Pt3IrGe4 [No. 12] by HSE12s => calculated bandgap energy 0.00 eV
nitrogen (N) [No. 15], at 2 GPa by BEEF-vdW => calculated bandgap energy 7.02 eV [measured: N2 (Pa-3): optical gap = 8.5 eV (film, 6 K, VUV absorption)]